Calculated properties

At the G0W0 with the Bethe-Salpeter equation (from r2SCAN) level, TlCaF5 [C2/c, #15] (remark: estimated for the indirect exciton, with the direct one at 5.59 eV) shows a calculated optical gap by G0W0 and the Bethe-Salpeter equation of 5.30 eV.
At the r²SCAN level, ScMoN2 [P3m1, #156] shows a formation energy of -1.3 eV per atom.
According to r²SCAN, Ti5Si [R32, #155] has a volume of 16 Å³ per atom.
At the r²SCAN level, YZr2NbO8 [Fmm2, #42] shows a net magnetic moment of 0.0 μB per atom.
At the r²SCAN level, CsAgSn2 [Fd-3m, #227] shows a net magnetic moment of 0.0 μB per atom.
According to r2SCAN+U, Zn2GaMoO5 [R3m, #160] has a shear modulus of 52 GPa and a Young's modulus of 142 GPa.
According to r²SCAN, MnRuAs [P-62m, #189] has a bulk modulus of 172 GPa.
According to r²SCAN, HfN2 [Pa-3, #205] has a shear modulus of 116 GPa and a Young's modulus of 302 GPa.
At the r2SCAN+rVV10 level, Te2S [P3m1] shows a formation energy of 0.1 eV per atom.
According to the RPA on formation and cohesion (on r2SCAN's orbitals), Sb2O5 [C2/c, #15] has a formation energy by the RPA of -1.42 eV per atom and a cohesive energy by the RPA of 3.96 eV per atom. Measurements on it find a formation enthalpy of -971.9 kJ/mol, or -1.439 eV/atom (298 K, Barin thermochemical tables) and a cohesive energy of 4.2 eV per atom.
At the r2SCAN+rVV10, by a search for non-collinear orders level, Ba2Hg6Sc3CrRu4O24 [R-3, #148] shows a net moment with spins free to turn of 0.70 μB per formula unit.
According to r²SCAN, CoRhIr2 [P4mm, #99] has a largest atomic moment of 2.05 μB, a magnetisation of 0.50 T, a size of the spin polarisation at Fermi level of 25 % and a lead of parallel spins over the best other order of 6.6 meV per magnetic atom.
According to r2SCAN+rVV10, GeTeSe [Cc, #9] has a volume of 31 Å³ per atom.
According to r2SCAN+rVV10, Mo4Te3 [P4/nmm] has a volume of 21 Å³ per atom.
According to r²SCAN, Ca3NbO5 [P21/c, #14] has a volume of 13 Å³ per atom.
According to r²SCAN, Hf3O4H4 [C2/m, #12] has a volume of 9 Å³ per atom.
At the a learned potential, at 300 K with vibrations, on a structure that the potential relaxed and DFT didn't level, MoTcP2 [P-6m2, #187] shows a volume at 300 K with vibrations by a learned potential of 14.09 Å³ per atom.
According to r²SCAN, the (101) facet of HoPdAs [Pnma, #62] has a surface energy of 1.4 J/m².
At the r²SCAN level, spinel FeSc2S4 shows a formation energy of -1.7 eV per atom.
At the r²SCAN level, CoZnB [P-1, #2] shows a largest atomic moment of 0.92 μB, a magnetisation of 0.00 T, a size of the spin polarisation at Fermi level of 0.00 % and a lead of parallel spins over the best other order of -6 meV per magnetic atom.
At the r²SCAN level, BaFeTe3 [P21/c, #14] shows a density of 5.79 g/cm³, an energy above competing phases of 102 meV/atom and a cohesive energy of 3.51 eV/atom.
According to r2SCAN+U, Li3NiMnGaMo2O8 [C222, #21] has a shear modulus of 88 GPa and a Young's modulus of 220 GPa.
According to r2SCAN+U, CaFeVO5 [C2/c, #15] has a largest altermagnetic splitting of 0.16 eV, a mean altermagnetic splitting of 0.027 eV and a lead of the best altermagnetic order over the best other of 0.9 meV per magnetic atom.
At the r²SCAN level, Tb2Tc2O7 [Fd-3m, #227] (remark: 4f moments left out) shows a net magnetic moment of 0.0 μB per atom.
According to r²SCAN, La4Fe3Ru [R-3m, #166] has a volume of 28 Å³ per atom.
At the r2SCAN+U level, Cu3FeGaRh3O9 [P3m1, #156] shows a gain of a non-collinear order with the crystal held of 0.0 meV per magnetic atom.
At the r2SCAN with independent particles and HSE06's gap, where absorption reaches 1 per μm level, LiBe4In4Al5Si6N20 [Pc, #7] (gap: HSE06, wavelength: 589, thickness: 500) (remark: by direct transitions alone, 0.32 eV above the indirect gap) shows a photon energy at which absorption reaches 1 per μm of 4.82 eV.
At the r²SCAN level, BaRh2Ge2As4 [P1, #1] shows a formation energy of -0.5 eV per atom.
According to r²SCAN, La4NiTi2N7 [P42/mmc] (remark: the magnetic order is undecided) has a largest atomic moment of 0.70 μB, a magnetisation of 0.05 T, a size of the spin polarisation at Fermi level of 98 % and a lead of parallel spins over the best other order of 0.0 meV per magnetic atom.
At the r²SCAN level, WB6 [Pmmm, #47] shows a net magnetic moment of 0.0 μB per atom.
According to r²SCAN, Zr2Nb4Mn12Ga9C9 [C2/m] has a density of 7.31 g/cm³, an energy above competing phases of 63 meV/atom, a cohesive energy of 5.05 eV/atom and a states at Fermi level of 0.38 per eV per atom.
At the r2SCAN+U level, BaFe12O19 [P63/mmc] shows a net magnetic moment of 0.6 μB per atom. In experiments on BaFe12O19 (P63/mmc), the saturation moment per atom is 0.616 μB (M-type magnetoplumbite).